Simulation summary

[SevenNet-l3i5 (machine-learned potential)] beta-MoGe₂: energy relative to the Pnma phase = 7.13 meV atom⁻¹
[MACE-MPA-0 (machine-learned potential)] ordered Ge₀.₂₅Si₀.₇₅O₂ (P321), ordered, space group P321, 12% unlike pairs: ΔE_f = -2.7 eV atom⁻¹
[LDA] HfS₂ (P6₃mc): Hill shear modulus = 26.36 GPa, polycrystalline Young's modulus (Hill) = 66.46 GPa, total energy relative to the octahedrally coordinated 1T polytype = 7.68 meV atom⁻¹, Poisson's ratio ν_H in the Hill approximation = 0.261
[PBE] CdZnS2 (P3m1): V/N = 23 Å³/atom
[GLLB-SC] ZnGeCl₆, 2D sheet: calculated minimum direct energy gap = 4.463 eV
[r²SCAN+rVV10] ordered MoSe₀.₅Te₁.₅ (P3m1) (remark: doubtful: it includes the strain energy of another functional's geometry): ΔE_f = -0.4 eV atom⁻¹
[PBE+D3(BJ)] ordered GaSe₀.₇₅S₀.₂₅ (P3m1), [11-20]–[0001] shear strain: +1.8%: directional harmonic mean hole mass ⟨1/m_h*⟩⁻¹ = 0.255 m₀, energy difference ΔE with respect to the unstrained lattice = 0.258 meV atom⁻¹, τ_shear = 0.195 GPa
[revPBE+D3(BJ)] KLiBr3 (R-3c) (remark: doubtful: it includes the strain energy of another functional's geometry): ΔE_f = -1.5 eV atom⁻¹
[r2SCAN] clinoenstatite (MgSiO₃), +0.8% (010) biaxial strain: lattice parameter a = 9.450 Å, lattice constant b = 8.758 Å, lattice parameter c = 5.207 Å, density ρ = 3.180 g/cc, mean NN distance = 1.695 Å, shortest bond length from O to its first coordination sphere = 1.590 Å [lab value: MgSiO3 (P21/c): a = 9.604, b = 8.81, c = 5.175 Å (293 K, powder X-ray diffraction, on the paper's own axes); unstrained MgSiO3 (clinoenstatite, P21/c): density 3.2 g/cm³]
[bond-order (force field)] wurtzite GaAs (P63mc), at 0.5 GPa: V/N = 23 Å³/atom [lab value: GaAs (F-43m) at ambient pressure: volume 22.59 Å³/atom (diffraction)]
[r2SCAN] Pd₂Ni₂GeSi₃ (Pm), +1.5% (001) biaxial strain: DOS within ~0.2 eV of E_F = 0.288 states/eV per atom
[r2SCAN] La₄LuSc₃O₁₂ (P-1), [010]–[100] shear strain: +1.5%: directional harmonic mean hole mass ⟨1/m_h*⟩⁻¹ = 1.162 m₀, energy difference ΔE with respect to the unstrained lattice = 0.778 meV atom⁻¹, τ_shear = 1.217 GPa
[PBEsol] GaBi (R-3m): V/N = 25 Å³/atom
[MACE-MPA-0 (machine-learned potential)] Ba2TiTe4 (I4/mmm): V/N = 37 Å³/atom
[rev-vdW-DF2] BSb (P6₃/mmc): V/N = 23 Å³/atom
[GLLB-SC] cubic BaTiO3 (Pm-3m), -3% biaxial strain in the (110) plane: directional harmonic mean hole mass ⟨1/m_h*⟩⁻¹ = 0.711 m₀
[r2SCAN] CaCN2 (R-3m), +1% biaxial strain in the (0001) plane: directional harmonic mean hole mass ⟨1/m_h*⟩⁻¹ = 0.880 m₀, energy difference ΔE with respect to the unstrained lattice = 1.015 meV atom⁻¹, mean in-plane stress σ_∥ (positive = tensile) = 1.089 GPa
[SevenNet-l3i5 (machine-learned potential)] TlPbBr₃ (Pm-3m) (remark: without LO-TO splitting): highest optical phonon frequency at Γ = 92 cm⁻¹
[GW (G₀W₀@PBEsol)] zinc-blende ZnS (F-43m), +1% uniaxial strain along [111]: calculated minimum direct energy gap = 3.273 eV [lab value: unstrained ZnS (zincblende, F-43m): band gap 3.7 eV (300 K)]
[LAK] VRh3 (Pm-3m), +2.4% uniaxial strain along [001], other dimensions held: DOS within ~0.2 eV of E_F = 0.553 states/eV per atom, average electron speed at the Fermi level = 5.069 10⁵ m/s
[PBE] Pt₄Co₂Ge₃ (Amm2), -1% (001) biaxial strain: V/N = 15 Å³/atom
[r2SCAN] PdTe (P4₂/m): DOS within ~0.4 eV of E_F = 0.242 states/eV per atom
[PBEsol] HgZnTe2 (P-4m2): density ρ = 6.956 g/cc, mean NN distance = 2.687 Å, lattice parameter a = 4.441 Å, lattice parameter c = 6.307 Å, average distance from the Hg site to its 4 nearest neighbors = 2.804 Å
[PBE] Tl₉Sb₂AsS₉ (P3m1), +2% (11-20) biaxial strain (remark: doubtful): directional harmonic mean hole mass ⟨1/m_h*⟩⁻¹ = 1.483 m₀